Computed values

DFT-r2SCAN predicts that In substituting for Si (next to 1 Ge and 3 Si) in Si2GeSn (P2/m) (1 in 16) has a calculated gap between filled and empty levels of 0.000 eV. DFT-r2SCAN gives a neutral H interstitial in TiCoNi2Al4 (P4/mmm) (32-atom cell) a largest shift of a host atom of 0.147 Å. MACE-MPA-0 (machine-learned potential) gives the (001) face of IrIn₂O₆ (P4₂/mnm) (d_slab = 4.9 Å) a surface energy of 1.3 J/m2. BLYP predicts that Ba₂ZnHg₃Al₂Ge₂ (C2) has a calculated band gap of 0.0 eV. HSE12s+SOC gives the (11-20) face of InAl₄N₂P₃ (R3m) (d_slab = 3.6 Å) a calculated smallest direct gap of 2.740 eV. r²SCAN+D3(BJ) predicts that KPb2C2O6F (P63/mmc) has a volume of 14 Å³/atom. Experimentally, it has a volume of 14.12 Å³/atom (296 K, diffraction). LDA (VWN) predicts that Ta2MoOs (Fm-3m) has a density of states within about 0.4 eV of the Fermi level of 0.334 states/eV per atom. optB88-vdW gives TaNbPdS₆ (Cm) (remark: doubtful: it includes the strain energy of another functional's geometry) an energy of mixing from Ta2PdS6 and Nb2PdS6 in the C2/m structure of 0.009 meV/atom. DFT-r2SCAN predicts that Sr₂Bi₂O₄BrCl (Pm) has a formation energy of -2.2 eV/atom. DFT-HSE06 gives the (11-20) face of Cd₃HgTe₄ (P3m1) (d_slab = 9.2 Å) a calculated smallest direct gap of 2.081 eV. Measurements on Cd0.75Hg0.25Te (alloy, F-43m) find an optical gap of 1.15 eV (film, electrodeposited as x = 0.72, annealed at 300 C with Hg loss, optical absorption). DFT (LDA) gives the (10-11) face of Ti₇Sn₄ (R-3m) (d_slab = 14.3 Å) (remark: doubtful: it includes the strain energy of another functional's geometry) a surface energy of 1.8 J/m2. DFT-PBEsol predicts that Rh-site Pt (PtRh) in CuRh₂Se₄ (I4₁/amd) (1/8 substitution) has a substitution energy of 0.1 eV. DFT-PBEsol gives P substituting for S in α-NiS (P63/mmc) (under -1.5% of biaxial strain in the (0001) plane, 16.7% P) a lattice constant a of 3.355 Å, a lattice constant c of 5.175 Å, a mean distance from the doped site to its 6 nearest neighbours of 2.244 Å and a change in volume per atom of 0.404 %. DFT-PBEsol predicts that Cs₂TaBr₃ClI₂ (Fmm2) has a shear modulus (Hill average) of 6.34 GPa, a Young's modulus (Hill average) of 15.99 GPa, a highest zone-centre vibration of the computed cell of 297.1 cm⁻¹, an energy of mixing from Cs2TaCl4I2 and Cs2TaBr4I2 in the I4/mmm structure of 0.996 meV/atom, a Poisson's ratio (Hill average) of 0.262 and a longitudinal speed of sound in a polycrystal of 1.976 km/s. HISS predicts that a two-dimensional structure of phosphonium bromide (P4/nmm) (2 ML) has a calculated band gap of 5.1 eV. DFT-HSE06 predicts that Fe8Si7Ge (R3) has a calculated band gap of 1.4 eV.